{"compound": "monoclinic Ca2Ge3O8", "space_group": "C2/m", "method": "r2SCAN+rVV10", "bulk modulus [GPa]": 152}
{"compound": "orthorhombic ScFeB4", "space_group": "Pbam", "method": "r²SCAN", "bulk modulus [GPa]": 241}
{"compound": "tetragonal YHfSn", "space_group": "P4/nmm", "method": "PBEsol", "bulk modulus [GPa]": 84}
{"compound": "trigonal CaRu2O6", "space_group": "P-31m", "method": "r²SCAN", "bulk modulus [GPa]": 111}
{"compound": "tetragonal Cu2PtGa", "space_group": "P4/mmm", "method": "r²SCAN", "bulk modulus [GPa]": 179}
{"compound": "CsCl-type TiCo", "system": "no spin", "method": "r²SCAN", "bulk modulus [GPa]": 195, "lab value": "TiCo (Pm-3m): bulk modulus 154 GPa"}
{"compound": "Mg18Hg17BeS36", "space_group": "C2", "method": "r²SCAN", "bulk modulus [GPa]": 59}
{"compound": "rhombohedral Ca3YTe4", "space_group": "R-3m", "method": "r2SCAN+rVV10", "bulk modulus [GPa]": 47}
{"compound": "monoclinic CaGa2O4", "method": "r²SCAN", "bulk modulus [GPa]": 84}
{"compound": "Cu2NiSnO4", "space_group": "C2/m", "method": "r²SCAN", "bulk modulus [GPa]": 147}
{"compound": "LiCo5Al6", "space_group": "Cmmm", "method": "r²SCAN", "bulk modulus [GPa]": 152}
{"compound": "tetragonal HoHfGe", "space_group": "P4/nmm", "method": "LDA", "bulk modulus [GPa]": 100}
{"compound": "tetragonal CoRu6Al", "space_group": "P4/mmm", "method": "r²SCAN", "bulk modulus [GPa]": 275}
{"compound": "tetragonal Hf5Si4", "space_group": "P41212", "method": "r²SCAN", "bulk modulus [GPa]": 153}
{"compound": "hexagonal ZrMoN2", "space_group": "P63/mmc", "method": "r²SCAN", "bulk modulus [GPa]": 292}
{"compound": "AgHg2InSe4", "space_group": "I-42m", "method": "r²SCAN", "bulk modulus [GPa]": 50}